Task: estimate the r2SCAN+rVV10 result for Pb2SiC (space group R3m).
Answer: mean atomic volume 21.4 Å^3/atom

Q: What does r2SCAN+D3(BJ) give for C₈H₇BrO₂ (space group #2) (+1% (001) biaxial strain)?
A: The mean atomic volume is 10.5 Å^3/atom.
In the lab, unstrained C8H7BrO2 (P-1) shows a volume of 10.70 Å³/atom (173 K, diffraction).

Task: estimate the r2SCAN+rVV10 result for PtZrVTe₆ (space group #8) (remark: doubtful).
Answer: mean atomic volume 28.3 Å^3/atom

Q: What does r2SCAN meta-GGA give for TaPt₆Sn (space group #123) (-4.5% (001) biaxial strain)?
A: The mean atomic volume is 15.4 Å^3/atom.

Q: What does SOGGA11 give for hexagonal vanadium diboride?
A: The mean atomic volume is 8.2 Å^3/atom.
When it is measured, the volume is 7.93 Å³/atom (295 K, diffraction).

Q: What does DFT (PBEsol) give for Ga₄Al₂N₃AsP₂ (space group #146) (+1.6% (0001) biaxial strain)?
A: The mean atomic volume is 15.9 Å^3/atom.

Q: What does PET-OMat-S (machine-learned potential) give for ordered Sn₀.₅Ge₀.₅Se (space group #166) (+3% strain applied along the [112̄0] axis)?
A: The mean atomic volume is 25.4 Å^3/atom.

Q: What does DFT (PBEsol) give for Ti₃MoAl₂ (space group #65)?
A: The mean atomic volume is 15.6 Å^3/atom.

Task: estimate the PET-MAD-S 1.6 (machine-learned potential) result for Ag₃AsSe₄ (space group #215).
Answer: mean atomic volume 26.3 Å^3/atom

Q: What does B1WC give for Li₆WO₆ (space group #148)?
A: The mean atomic volume is 9.3 Å^3/atom.

Task: estimate the DFT (PBEsol) result for Sc₅Tl₃ (space group #123).
Answer: mean atomic volume 22.8 Å^3/atom

Q: What does GFN1-xTB (tight binding) give for Ge₁₀SiC (space group #8) (at 4 gigapascals)?
A: The mean atomic volume is 21.0 Å^3/atom.

Q: What does r2SCAN meta-GGA give for Ti₅Ru₃ (space group #123) (+2.4% (100) biaxial strain)?
A: The mean atomic volume is 15.5 Å^3/atom.

Task: estimate the r2SCAN+D3(BJ) result for W₂MoSe₆ (space group #187) (at 1 gigapascals).
Answer: mean atomic volume 20.6 Å^3/atom

Q: What does HSE06+D3 give for CH₇N₇O₄ (space group #7) (+0.75% (001) biaxial strain)?
A: The mean atomic volume is 9.2 Å^3/atom.
Measurements on unstrained CH7N7O4 (Pc) find a volume of 9.59 Å³/atom (293 K, diffraction).

Q: What does DFT (PBEsol) give for magnesium metasilicate (space group #14) (+3% (100) biaxial strain)?
A: The mean atomic volume is 11.0 Å^3/atom.
Experiment gives unstrained MgSiO3 (Pbca) a volume of 10.42 Å³/atom (diffraction).

Q: What does DFT (PBEsol) give for Cu₃AgTiTe₄ (space group #23) (-1.6% (001) biaxial strain)?
A: The mean atomic volume is 23.7 Å^3/atom.

Task: estimate the DFT (PBEsol) result for Zn₅Te₂SSe₂ (space group #1) (P1 ordering, 67% unlike pairs).
Answer: mean atomic volume 23.7 Å^3/atom

Task: estimate the r2SCAN meta-GGA result for HgIn₄Sb₄Te (space group #160).
Answer: mean atomic volume 35.4 Å^3/atom

Q: What does DFT (PBEsol) give for Mn₃FePd₂Ni₆ (space group #25)?
A: The mean atomic volume is 11.8 Å^3/atom.

Task: estimate the r2SCAN meta-GGA result for tellurium (space group #152).
Answer: mean atomic volume 36.2 Å^3/atom
In experiments on it, the volume is 34.00 Å³/atom (diffraction).

Q: What does r2SCAN meta-GGA give for IrAg₇ (space group #225) (at 12 gigapascals)?
A: The mean atomic volume is 15.5 Å^3/atom.

Task: estimate the DFT (PBEsol) result for Sr₂MgPb₃ (space group #8).
Answer: mean atomic volume 31.5 Å^3/atom

Task: estimate the r2SCAN meta-GGA result for Sr3HfSnO7 (space group I4mm).
Answer: mean atomic volume 14.5 Å^3/atom